According to r2SCAN, tetragonal SnPt₉Y₂ (P4/mmm) has a B_0 of 197 GPa. At the r2SCAN+rVV10 level, cubic Cd₇HgTe₈ (F4̄3m) shows a B_0 of 43 GPa. At the r2SCAN level, TaNi9As2 (P4/mmm) shows a B_0 of 206 GPa. According to r2SCAN, monoclinic Pt₂Zr₂Hf₃ (C2/m) has a B_0 of 135 GPa. At the r2SCAN level, cubic Sn₄Ir₄La₃ (I4̄3m) shows a B_0 of 123 GPa. At the r2SCAN level, spinel Cu₂GeO₄ shows a B_0 of 108 GPa. According to r2SCAN, orthorhombic MoZrB₂ (Amm2) has a B_0 of 240 GPa. According to r2SCAN+rVV10, tetragonal TlRbBr₂ (P4/mmm) has a B_0 of 24 GPa. According to r2SCAN, Sr2AgAu (P21/m) has a B_0 of 36 GPa. According to r2SCAN, orthorhombic Al₂SrSi₂ (Pnma) has a B_0 of 65 GPa. In the lab, Al2SrSi2 (alpha, trigonal CaAl2Si2-type, P-3m1) shows a bulk modulus of 64 GPa (powder, 300 K, high-pressure synchrotron XRPD). According to r2SCAN+rVV10, monoclinic Ca₆TeSe₅ (C2/m) has a B_0 of 51 GPa. At the r2SCAN level, monoclinic Pd₄Ti₃As₄ (Pm) shows a B_0 of 138 GPa. At the r2SCAN level, tetragonal InAsO₄ (I4₁/a) shows a B_0 of 162 GPa. At the r2SCAN level, tetragonal MgBa₂ (P4/mmm) shows a B_0 of 12 GPa. At the r2SCAN level, orthorhombic IrNi₃ (Pmmn) shows a B_0 of 246 GPa. At the r2SCAN+U level, Ba2Ni3F10 (C2/m) shows a B_0 of 81 GPa. According to r2SCAN, YRhPtAu (Pmmm) has a B_0 of 162 GPa. According to r2SCAN, ZrRhPdIn (F-43m) has a B_0 of 166 GPa. According to r2SCAN, Lu6FeSb2 (P-62m) has a B_0 of 69 GPa. At the r2SCAN level, Sr3YMg4 (P4/mmm) shows a B_0 of 25 GPa. According to r2SCAN+U, monoclinic InAu₂NiO₆ (C2/c) has a B_0 of 144 GPa. At the r2SCAN+rVV10 level, monoclinic C₄H₄Br₂CuN₈O₆ (P2₁/c) shows a B_0 of 32 GPa. According to r2SCAN, rhombohedral PdMn₂N (R3̄m) has a B_0 of 141 GPa. According to r2SCAN, tetragonal Mo₄Sc (I4/m) has a B_0 of 197 GPa. According to r2SCAN, monoclinic MoMgO₄ (P2/c) has a B_0 of 130 GPa. According to r2SCAN, triclinic Bi₆MgO₂₀P₄ (P1̄) has a B_0 of 70 GPa. At the r2SCAN level, orthorhombic Ru₂CoLaB₂ (Cmmm) shows a B_0 of 205 GPa. According to r2SCAN, tetragonal Sn₄CoMn (I4/m) has a B_0 of 74 GPa. According to r2SCAN, Sc4CoZn (F-43m) has a B_0 of 75 GPa. At the r2SCAN level, rhombohedral Ir₄Ni (R3̄m) shows a B_0 of 335 GPa. According to r2SCAN, LaIrIn2 (Cmcm) has a B_0 of 90 GPa. At the r2SCAN+U level, monoclinic Ti₃LaO₇ (P2₁/m) shows a B_0 of 151 GPa.